Compound  Space group  System  Theory  Remark  Work function [eV]  observed
(10-10) NiPd surface  P-3m1, trigonal  9.3 Å film  DFT (PBE)  -  5.01  -
Ti3TeS2Se3  -  two-dimensional crystal  DFT (r2SCAN)  doubtful  5.30  -
(110) MoN surface  I4/mmm, tetragonal  4.0 Å film  DFT (PBE)  -  3.65  MoN (phase not stated): work function 5.33 eV (capacitor top electrode material)
(110) WMoN surface  Imma, orthorhombic  7.4 Å film  revPBE  -  4.15  -
CaSiGe  R3m  (11-20) surface, 7.8 Å film  r²SCAN+D3(BJ)  -  3.17  -
(100) CrB-type SrSi surface  -  4.8 Å film  PBE+D3  -  2.78  -
VPBr  P63mc  sheet, 4 layers  DFT-LDA  doubtful  5.35  -
(11-20) CoSi2 surface  P-3m1, trigonal  4.2 Å film  DFT (PBE)  -  4.63  CoSi2 (Fm-3m): work function 4.77 eV (photoemission in ultrahigh vacuum)
TiSi2  -  (001) surface slab, about 11 Å thick, with Ni for the outermost Ti  DFT (PBEsol)  -  4.43  -
(110) L10 CoPt surface  -  5.6 Å film  DFT (PBE)  -  5.12  -
rock-salt TiN  Fm-3m  (001) surface, 14.9 Å film  WC  -  2.96  TiN (Fm-3m): work function 3.74 eV (approximate value)
hcp In  P63/mmc  (0001) surface, 13.2 Å film  DFT-LDA  -  4.11  In (tetragonal, I4/mmm): work function 4.12 eV
(100) TiNbO4 surface  Cmmm, orthorhombic  13.2 Å film  DFT (PBE)  -  4.79  -
NiZn  -  (110) surface slab, about 8 Å thick, with Fe for the outermost Zn  DFT (PBEsol)  -  4.75  -
(001) Co2NiCu2 surface  Immm, orthorhombic  6.2 Å film  DFT (PBEsol)  -  4.36  -
(10-11) TiO surface  P-62m, hexagonal  9.5 Å film  DFT-LDA  -  3.65  TiO (phase not stated): work function 4.7 eV (photoemission spectroscopy)